Q: What does SevenNet-0 (machine-learned potential) give for In2Ga3AlN6 (space group P3m1, trigonal)?
A: The B0 is 162 GPa.

Task: estimate the PBE+D3(BJ) result for ZrNbS3Te (space group P3m1, trigonal).
Answer: E_f -1.10 eV per atom

Task: estimate the DFT (LDA) result for Ge8SSe7 (space group Pm) (+2.4% biaxial strain in the (001) plane, other dimensions held).
Answer: theoretical minimum direct band gap 0.742 eV

Q: What does MACE-MPA-0 (machine-learned potential) give for NiSn3P4 (space group I-42m, tetragonal)?
A: The B0 is 68 GPa.

Q: What does DFT-r2SCAN give for PdPt2Co3O6 (space group C2/m, monoclinic) (at 8 gigapascals)?
A: The theoretical band gap is 0.00 eV.

Task: estimate the GFN1-xTB (tight binding) result for SiGe (space group P-3m1, trigonal) (+1.2% equibiaxial strain in (0001)) (remark: without LO-TO splitting).
Answer: highest Γ-point phonon frequency 408 cm^-1
Experiment gives Si0.5Ge0.5 (diamond-type random alloy, Fd-3m) a highest zone-centre phonon of 490 cm⁻¹ (film, 300 K, Raman scattering).

Task: estimate the DFT-PBE result for GaAl2N3 (space group P3m1, trigonal) (+3% equibiaxial strain in (0001)).
Answer: lattice constant a 3.241 Å, c lattice constant 7.628 Å, ρ 3.965 g/cm3, mean distance to the closest neighbouring atom 1.928 Å, min. Al–1NN distance 1.901 Å and maximum first-shell bond length around aluminum 1.962 Å

Q: What does rev-vdW-DF2 give for B3N2P (space group Cm, monoclinic)?
A: The E_f is -0.69 eV per atom.

Q: What does DFT-PBE give for N-phase NaNbO3?
A: The stiffness matrix element C44 is 33.16 GPa, the Voigt-Reuss-Hill Poisson ratio ν_VRH is 0.314, the polycrystalline longitudinal sound velocity is 6.032 km/s, the transverse wave speed cT in a polycrystalline solid is 3.144 km/s and the Debye temperature derived from elastic moduli is 453.3 K.

Q: What does PET-OMat-S (machine-learned potential) give for AuCuNiSn (space group F-43m, cubic)?
A: The stiffness matrix element C11 is 90.17 GPa, the stiffness matrix element C12 is 123.8 GPa and the stiffness matrix element C44 is 21.38 GPa.

Task: estimate the r2SCAN+D4 result for CdGaAlSe4 (space group I-4, tetragonal).
Answer: electron band mass 0.19 mₑ

Task: estimate the MACE-MPA-0 (machine-learned potential) result for CrFeAs2 (space group P-3m1, trigonal) (remark: doubtful: it relaxed to a cell whose proportions differ from the given one's by over 8%).
Answer: E_f -0.12 eV per atom

Task: estimate the PET-OMat-S (machine-learned potential) result for TaGe (space group F-43m).
Answer: atomic volume 24.9 Å³/atom

Task: estimate the Stillinger-Weber (force field) result for Cd3Zn3STe5 (space group Cm, monoclinic) (-1.5% equibiaxial strain in (001)).
Answer: atomic volume 28.9 Å³/atom

Q: What does mBJ give for Pb2ZrTiO6 (space group P4/mmm) (remark: doubtful)?
A: The electron band mass is 0.92 mₑ.

Task: estimate the GW (G₀W₀@PBE) result for RbCaInP2 (space group P-4m2, tetragonal).
Answer: theoretical minimum direct band gap 1.716 eV

Q: What does DFT-r2SCAN give for pyrochlore AgTaO3 (space group Fd-3m, cubic) (+1.2% equibiaxial strain in (110))?
A: The electron band mass is 0.45 mₑ.

Task: estimate the HSE06@PBE result for RbLaAl2As2 (space group Pm, monoclinic) (remark: doubtful: the step to a band edge, which was taken from another method's bands, may not hold here).
Answer: theoretical band gap 0.45 eV

Task: estimate the rev-vdW-DF2 result for SnPbO2 (space group Cmc21, orthorhombic) (+4.5% (001) biaxial strain, out-of-plane dimension fixed).
Answer: electron band mass 0.32 mₑ

Task: estimate the DFT-PBEsol result for CsKAgInCl6 (space group P4/nmm, tetragonal).
Answer: atomic volume 28.2 Å³/atom

Q: What does PET-OMat-S (machine-learned potential) give for NiCoB2 (space group Pmn21, orthorhombic) (remark: without LO-TO splitting)?
A: The highest Γ-point phonon frequency is 723 cm^-1.

Q: What does DFT-PBE give for zinc-blende GaN (space group F-43m)?
A: The hole eff. mass (directional harmonic avg.) is 0.305 mₑ, the Hill shear modulus is 97.17 GPa, the E_Hill is 247.6 GPa, the stiffness matrix element C11 is 258.7 GPa, the stiffness matrix element C12 is 144.8 GPa and the stiffness matrix element C44 is 138.9 GPa.
As measured, it has a C11 of 285 GPa (4.7 K, picosecond acoustics). As measured, GaN (F-43m) has a Young's modulus of 293 GPa (film, Berkovich nanoindentation), a C12 of 149 GPa (film, 515 nm, 295 K, surface Brillouin scattering) and a C44 of 157.7 GPa (film, 515 nm, 295 K, surface Brillouin scattering). As measured, GaN (P63mc) has a shear modulus of 118 GPa. As measured, GaN (wurtzite, P63mc) has a hole mass of 0.8 m_e.

Q: What does DFT-PBE give for NiCu3Al (space group R3m, rhombohedral)?
A: The E_f is -0.01 eV per atom.

Q: What does HSE06@PBE give for an atomically thin sheet of SnS2?
A: The CBM depth below vacuum is 5.01 eV.

Q: What does LAK give for CoNi2WO6 (space group R3, rhombohedral) (at 8 gigapascals)?
A: The maximum spin magnetic moment on a single atom is 2.623 Bohr magnetons.

Task: estimate the DFT-r2SCAN result for Zn2SSe (space group P-4m2, tetragonal).
Answer: ρ 4.762 g/cm3, mean distance to the closest neighbouring atom 2.373 Å, lattice constant a 3.905 Å, c lattice constant 5.531 Å and closest interatomic contact involving zinc 2.352 Å

Q: What does WC give for Mn5FeGe2 (space group Amm2, orthorhombic) (strained +4.5% in shear between [100] and [010])?
A: The net magnetic moment μ is 1.12 μ_B/atom.

Task: estimate the r2SCAN+rVV10 result for MnFePt2 (space group I-4m2, tetragonal) ([001] axis strained by -1.5%, remaining dimensions unchanged).
Answer: net magnetic moment μ 0.15 μ_B/atom

Task: estimate the DFT-HSE06 result for Mn2Co2N (space group Cmmm, orthorhombic) (strained +4.5% in shear between [010] and [100]).
Answer: net magnetic moment μ 1.80 μ_B/atom

Task: estimate the GFN1-xTB (tight binding) result for Sn5Ge4Si (space group R3m, rhombohedral).
Answer: Hill shear modulus 18.58 GPa, E_Hill 50.60 GPa, stiffness matrix element C11 85.80 GPa, stiffness matrix element C12 48.12 GPa, stiffness matrix element C13 46.41 GPa and stiffness matrix element C33 96.43 GPa

Q: What does DFT-PBE give for WMoO6 (space group P4mm, tetragonal) (+2.4% equibiaxial strain in (001))?
A: The strain along the (001) plane normal is -2.354 %.

Task: estimate the r2SCAN+rVV10 result for WMo3Te8 (space group Pmm2, orthorhombic) (+1.6% equibiaxial strain in (010)) (remark: doubtful).
Answer: electron band mass 0.55 mₑ